{"formula": "Ag2ZnSnS4", "sg": "I-42m", "xc": "LDA", "V/N [A^3/atom]": 22}
{"formula": "triclinic TiGeSi2N4O2", "sg": "P1", "case": "+1.2% axial strain in the [010] direction", "xc": "PBEsol", "V/N [A^3/atom]": 13}
{"formula": "RbAsF6", "sg": "R-3", "xc": "SevenNet-l3i5 (machine-learned potential)", "V/N [A^3/atom]": 17}
{"formula": "K3Cl2Br", "sg": "P-3m1", "xc": "optB88-vdW", "V/N [A^3/atom]": 28}
{"formula": "tetragonal PbTiO2S", "sg": "P4/mmm", "xc": "SevenNet-0 (machine-learned potential)", "V/N [A^3/atom]": 15}
{"formula": "cubic NbN (niobium(III) nitride)", "sg": "Fm-3m", "xc": "r²SCAN+rVV10", "V/N [A^3/atom]": 11, "measured": "volume 10.52 Å³/atom (diffraction)"}
{"formula": "orthorhombic Hf4TiC5", "sg": "Immm", "case": "biaxial ε_∥ = -0.8%, (100) plane", "xc": "MACE-MPA-0 (machine-learned potential)", "V/N [A^3/atom]": 12}
{"formula": "tetragonal KMgAs", "sg": "P4/nmm", "xc": "PBEsol+D3(BJ)", "V/N [A^3/atom]": 25}
{"formula": "ScTe", "sg": "P63/mmc", "case": "+2% uniaxial strain along [0001]", "xc": "PBEsol", "V/N [A^3/atom]": 24, "measured": "unstrained ScTe (P63/mmc): volume 24.71 Å³/atom (293 K, diffraction)"}
{"formula": "orthorhombic AlBN2", "sg": "Imm2", "case": "-0.8% axial strain in the [010] direction", "xc": "r²SCAN+D3(BJ)", "V/N [A^3/atom]": 9}
{"formula": "zinc blende aluminium arsenide", "case": "biaxial ε_∥ = +0.8%, (110) plane", "xc": "r2SCAN", "V/N [A^3/atom]": 23, "measured": "unstrained AlAs (F-43m): volume 22.67 Å³/atom (diffraction)"}
{"formula": "hexagonal BP (boron monophosphide)", "sg": "P63/mmc", "case": "+1% axial strain in the [1-100] direction", "xc": "GFN1-xTB (tight binding)", "V/N [A^3/atom]": 16, "measured": "unstrained BP (F-43m): volume 11.68 Å³/atom (diffraction)"}